First-principles data

SnS<sub>2</sub>, neutral point defect V<sub>S</sub> in a sheet, 36-atom supercell / DFT (PBE) (remark: doubtful) / conduction band minimum below the vacuum level 5.16 eV
2H-AlN, (10-10) face, t<sub>film</sub> = 8.1 Å / PBE+rVV10L / conduction band minimum below the vacuum level 3.25 eV; vs observed: AlN (P63mc): electron affinity = 1.9 eV
zircon-type BNbO<sub>4</sub>, (110) face, t<sub>film</sub> = 6.7 Å / DFT (PBEsol) / conduction band minimum below the vacuum level 5.25 eV
theta-Al<sub>2</sub>O<sub>3</sub>, (100) face, t<sub>film</sub> = 11.5 Å / PBE+D3 / conduction band minimum below the vacuum level 2.72 eV; vs observed: Al2O3 (phase not stated): electron affinity = 1.35 eV
InGaAlAs<sub>3</sub>, (100) thin film, t<sub>film</sub> ≈ 8 Å, surface ∥ parent {100}_tet, Sb replacing the outermost As / DFT (PBEsol) / conduction band minimum below the vacuum level 4.05 eV
rock-salt KCl, (110) face, t<sub>film</sub> = 13.3 Å / DFT-LDA / conduction band minimum below the vacuum level 1.09 eV; vs observed: KCl (Fm-3m): electron affinity = 0.6 eV (published photoelectric threshold minus luminescence-excitation gap)
diamond cubic Si (Fd-3m), (111) surface, 12.6 Å film, hydrogen-capped / DFT-LDA / conduction band minimum below the vacuum level 3.99 eV
SnPt<sub>2</sub>S<sub>3</sub>Se<sub>3</sub> (Cm), 2D sheet, number of layers: 1 / DFT-LDA (remark: doubtful) / conduction band minimum below the vacuum level 4.70 eV
Sr<sub>2</sub>HfTiO<sub>6</sub> (I4/m), (100) face, t<sub>film</sub> = 11.3 Å / DFT (PBE) / conduction band minimum below the vacuum level 3.14 eV
BaTa<sub>2</sub>O<sub>6</sub> (Pbam), (100) face, t<sub>film</sub> = 6.1 Å / DFT-LDA / conduction band minimum below the vacuum level 3.21 eV
SiO2, (0001) film, about 7 Å thick, with S for the outermost O / DFT (PBE) / conduction band minimum below the vacuum level 4.21 eV
cubic InP (F-43m), (110) face, t<sub>film</sub> = 12.6 Å / DFT (PBE) / conduction band minimum below the vacuum level 4.20 eV; vs observed: electron affinity = 4.38 eV (single crystal, (110) face, photoelectric threshold minus gap)
In5GaSe6, neutral In vacancy (site 4 of 5) in a sheet, 36-atom cell / HSE06 hybrid DFT / conduction band minimum below the vacuum level 5.83 eV
ordered Ga<sub>0.5</sub>Al<sub>0.5</sub>N (P3m1), (11-20) face, t<sub>film</sub> = 7.9 Å / HSE06@PBE / conduction band minimum below the vacuum level 3.30 eV
zinc-blende BP (F-43m), (110) face, t<sub>film</sub> = 6.4 Å / DFT (PBEsol) / conduction band minimum below the vacuum level 5.23 eV
Li3PS2Se2 (P-421m), (100) surface, 6.2 Å film / DFT-LDA / conduction band minimum below the vacuum level 3.41 eV